Experiment gives VTe2 (C2/m) a volume of 24.47 Å³/atom (diffraction). rhombohedral vanadium telluride (VTe<sub>2</sub>) (R3m, no. 160) was studied in LDA, where its V/N equals 23.1 Å3/atom.
Within r2SCAN+SOC, rhombohedral cadmium lead fluoride (CdPbF<sub>6</sub>) (R-3, no. 148) is found to have a V/N of 15.6 Å3/atom.
rhombohedral SbRhF<sub>6</sub> (R-3, no. 148) was studied in r2SCAN0+SOC, where its V/N equals 14.9 Å3/atom.
Within r2SCAN, orthorhombic ordered Ta<sub>0.25</sub>Nb<sub>0.75</sub>VAl (Pmm2, no. 25) (-0.5% equibiaxial strain in (001)) is found to have a V/N of 15.4 Å3/atom.
As measured, VIr (P4/mmm) has a volume of 14.00 Å³/atom (diffraction). VIr (P21/m) was studied in r2SCAN, where its V/N equals 13.7 Å3/atom.
Within BEEF-vdW, MgSnO3 (P21/m) (-0.8% uniaxial strain along [010]) is found to have a V/N of 13.6 Å3/atom.
Within r2SCAN, monoclinic MgCd<sub>2</sub>BiClI<sub>2</sub> (Pm, no. 6) is found to have a V/N of 39.2 Å3/atom.
Within MACE-MPA-0 (machine-learned potential), K2BaSnI6 (R3) is found to have a V/N of 50.6 Å3/atom.
Within r2SCAN+rVV10, tetragonal intermetallic RuCoNiAl<sub>3</sub> (P4mm, no. 99) (+1% equibiaxial strain in (001)) is found to have a V/N of 12.3 Å3/atom.
monoclinic scandium selenide (Sc<sub>2</sub>Se<sub>3</sub>) (C2/c, no. 15) was studied in PET-OMAD-S (machine-learned potential), where its V/N equals 23.2 Å3/atom.
Within PBEsol, trigonal Pb<sub>2</sub>TeCl<sub>2</sub> (P-3m1, no. 164) is found to have a V/N of 30.4 Å3/atom.
tetragonal cesium copper carbide (CsCuC<sub>2</sub>) (P4/mmm, no. 123) was studied in PBEsol, where its V/N equals 27.5 Å3/atom.
tetragonal calcium cadmium germanide (CaCdGe) (P4/nmm, no. 129) was studied in r2SCAN+D3(BJ)-ATM, where its V/N equals 23.3 Å3/atom.
RbPCl6 (C2/m) was studied in r2SCAN, where its V/N equals 28.8 Å3/atom.
Within CHGNet 0.3.0 (machine-learned potential), tetragonal niobium vanadium fluoride (NbVF<sub>6</sub>) (I4/mmm, no. 139) (under uniaxial strain of +0.5% in the [110] direction) is found to have a V/N of 17.2 Å3/atom.
Within GFN1-xTB (tight binding), tetragonal In<sub>3</sub>P<sub>2</sub>As (P-4m2, no. 115) is found to have a V/N of 27.0 Å3/atom.
orthorhombic Sc<sub>2</sub>Se<sub>2</sub>Te (Immm, no. 71) was studied in r2SCAN+SOC, where its V/N equals 27.0 Å3/atom.
Within PBEsol, triclinic CdAl<sub>2</sub>SeTe<sub>3</sub> (P1, no. 1) is found to have a V/N of 30.1 Å3/atom.
orthorhombic ordered Ga<sub>0.6</sub>Al<sub>0.4</sub>As<sub>0.2</sub>Sb<sub>0.8</sub> (Imm2, no. 44) (under uniaxial strain of +1.5% in the [010] direction) was studied in r2SCAN, where its V/N equals 28.0 Å3/atom.
When unstrained BaMoO4 (I41/a) is measured, the volume is 16.67 Å³/atom (298 K, diffraction). Within r2SCAN, tetragonal BaMoO<sub>4</sub> (under uniaxial strain of +1.6% in the [100] direction) is found to have a V/N of 16.8 Å3/atom.
BaHgAsH (P4/nmm) was studied in HSE06 (remark: doubtful: it relaxed to a cell whose proportions differ from the given one's by over 8%), where its V/N equals 23.1 Å3/atom.
rhombohedral ThCdNAs (R-3m, no. 166) (under uniaxial strain of -1.5% in the [11-20] direction) was studied in r2SCAN, where its V/N equals 20.8 Å3/atom.
Within r2SCAN+rVV10, tetragonal intermetallic CrCo<sub>2</sub>Al (I4/mmm, no. 139) is found to have a V/N of 11.3 Å3/atom.
Within r2SCAN, stannite Ag<sub>2</sub>ZnSnS<sub>4</sub> (+1.5% equibiaxial strain in (001)) is found to have a V/N of 23.2 Å3/atom.
IrGe2 (Pnnm) was studied in HSE06, where its V/N equals 17.0 Å3/atom.
Within MACE-MPA-0 (machine-learned potential), Mg5TiGa2 (C222) is found to have a V/N of 19.6 Å3/atom.
Within PET-OMat-S (machine-learned potential), orthorhombic intermetallic MgIr<sub>3</sub> (Imm2, no. 44) (under 3 GPa) is found to have a V/N of 14.5 Å3/atom.
SrBi2S4 (Cmcm) was studied in r2SCAN, where its V/N equals 26.4 Å3/atom.
tetragonal CdGeN<sub>2</sub> (I-42d, no. 122) was studied in BEEF-vdW, where its V/N equals 13.7 Å3/atom.
Within PBEsol, orthorhombic intermetallic TiAgZnGa (Pmmm, no. 47) is found to have a V/N of 15.4 Å3/atom.
hexagonal intermetallic Ir<sub>3</sub>Zn (P-6m2, no. 187) was studied in HSE12, where its V/N equals 13.9 Å3/atom.
Within r2SCAN, orthorhombic ordered Ba<sub>0.5</sub>Sr<sub>0.5</sub>Mg<sub>2</sub>InGa (Amm2, no. 38) is found to have a V/N of 26.9 Å3/atom.